{"formula": "SrAlIO₆", "sg": "#163", "xc": "HSE", "computed least direct gap [eV]": 5.06}
{"formula": "α-BaZr(PO4)2", "sg": "C2/m", "xc": "HSE", "computed least direct gap [eV]": 6.22}
{"formula": "Sr2P4O12·6H2O", "sg": "P-1", "xc": "HSE", "computed least direct gap [eV]": 7.50}
{"formula": "LaAsSe3", "sg": "Pna21", "xc": "HSE", "computed least direct gap [eV]": 1.66}
{"formula": "Li₄FeSbO₆", "sg": "#5", "xc": "r2SCAN+U", "computed least direct gap [eV]": 2.79}
{"formula": "BaBiF5", "sg": "P21/c", "xc": "HSE", "computed least direct gap [eV]": 6.74}
{"formula": "Sc₂GeTe₄", "sg": "#12", "xc": "HSE", "computed least direct gap [eV]": 1.24, "computed band gap with spin-orbit coupling [eV]": 0.65}
{"formula": "α-manganese(II) molybdate", "expt.": "density = 4.05 g/cm³", "xc": "HSE", "computed least direct gap [eV]": 3.81, "density [g/cm³]": 4.12, "energy above competing phases [meV/atom]": -101}
{"formula": "Y2(SeO3)2(SeO4)", "sg": "C2/c", "xc": "HSE", "computed least direct gap [eV]": 5.77, "density [g/cm³]": 3.86, "energy above competing phases [meV/atom]": 29}
{"formula": "tetragonal PbVO₃", "xc": "r2SCAN+U", "computed least direct gap [eV]": 1.86}
{"formula": "B₁₀F₁₂", "sg": "#88", "xc": "HSE", "computed least direct gap [eV]": 4.50}
{"formula": "NaSrPS4", "sg": "P21/m", "xc": "HSE", "computed least direct gap [eV]": 3.49}
{"formula": "AlTeI", "sg": "#58", "xc": "HSE", "computed least direct gap [eV]": 3.10}
{"formula": "K3O(NO2)", "sg": "I4cm", "xc": "HSE", "computed least direct gap [eV]": 1.39}
{"formula": "wolframite-type MgWO4", "sg": "P2/c", "expt.": "band gap = 4.95 eV (77 K, excitation threshold of thermally stimulated luminescence)", "xc": "HSE", "computed least direct gap [eV]": 4.95}
{"formula": "PtGeSe", "sg": "#29", "xc": "HSE", "computed least direct gap [eV]": 1.48, "computed band gap with spin-orbit coupling [eV]": 0.87}
{"formula": "Cs₂TlAgF₆", "sg": "#225", "xc": "HSE", "computed least direct gap [eV]": 2.28}
{"formula": "CuCd₂AlTe₄", "sg": "#121", "xc": "HSE", "computed least direct gap [eV]": 1.84}
{"formula": "Ba3PbCl8", "sg": "I4/mmm", "xc": "HSE", "computed least direct gap [eV]": 5.75, "computed band gap with spin-orbit coupling [eV]": 4.62}
{"formula": "calcium nitride bromide", "sg": "#166", "xc": "HSE", "computed least direct gap [eV]": 3.55}
{"formula": "AgZnInTe3", "sg": "Cm", "xc": "r2SCAN+rVV10", "computed least direct gap [eV]": 0.55}
{"formula": "KEr2CuSe4", "sg": "Cmcm", "xc": "HSE", "remark": "4f levels left out", "computed least direct gap [eV]": 1.97}
{"formula": "CsTb₂Ag₃Se₅", "sg": "#63", "xc": "HSE", "remark": "4f levels left out", "computed least direct gap [eV]": 2.06}
{"formula": "ZrVI₆", "sg": "#162", "xc": "HSE", "computed least direct gap [eV]": 2.18, "computed band gap with spin-orbit coupling [eV]": 2.12}